Calculated properties

[PBE+D3(BJ)] CuSn₂ZnO₄ (P4mm): atomic volume = 15.9 A^3/atom
[MACE-MPA-0 (machine-learned potential)] ZrAl (P4/mmm): atomic volume = 19.3 A^3/atom
[PBE] LiPt (P-6m2): atomic volume = 14.1 A^3/atom; vs measured: volume 13.62 Å³/atom (diffraction)
[PBEsol] Y2HfSiO7 (Cm): atomic volume = 14.4 A^3/atom
[r²SCAN] Ge₂Sb₂Se₂Te₃ (Cm), uniaxially strained by +0.5% along [100]: strain energy = 0.064 meV atom⁻¹, uniaxial normal stress (compression negative) = 0.214 GPa
[r²SCAN] orthorhombic CaTiO3 (Pnma): computed minimum direct band gap = 2.842 eV; vs measured: smallest direct gap 3.5 eV (orthorhombic perovskite, Gamma-Gamma, approximate)
[MACE-MPA-0 (machine-learned potential)] GeSi₆ (R3m), (0001) in-plane biaxial strain of +2%, no out-of-plane cell relaxation: strain energy = 10.34 meV atom⁻¹, average in-plane normal stress (+ tensile, − compressive) = 3.801 GPa
[PBE] Zr₃Si₃N₈ (Pm) (remark: doubtful: it includes the strain energy of another functional's geometry): ΔE_f = -1.08 eV per atom
[PBE] Sr₂ScRuO₆ (R-3): magnetic moment = 0.30 Bohr magnetons per atom
[r²SCAN] Cd₅ZnS₅Se (P3m1), under an applied pressure of 0.5 GPa: computed band gap = 1.17 eV
[LDA] AuBe5-type ZrNi5 (F-43m), +1.2% biaxial strain in the (111) plane (remark: doubtful): magnetic moment = 0.11 Bohr magnetons per atom
[PET-OMAD-S (machine-learned potential)] InGaAlAs3 (Imm2) (remark: without LO-TO splitting): highest Γ-point phonon frequency = 352 1/cm
[optB88-vdW] Cd₄S₃Se (P3m1), (0001) in-plane biaxial strain of -1.5%, no out-of-plane cell relaxation: hole conductivity effective mass (directional harmonic mean) = 0.294 m₀
[PBEsol] In₂TeSe, freestanding sheet, +1% in-plane uniaxial strain perpendicular to the shortest lattice vector: computed minimum direct band gap = 1.105 eV
[SevenNet-0 (machine-learned potential)] SnO (Pmn2₁) (remark: doubtful: it includes the strain energy of another functional's geometry): ΔE_f = -1.24 eV per atom; vs measured: SnO (P4/nmm): formation enthalpy -68.4 kcal/mol (single crystal, 298 K)
[PBE+D3(BJ)] In₄Te₂SeS (P3m1) (remark: doubtful): theoretical density = 5.424 g/cc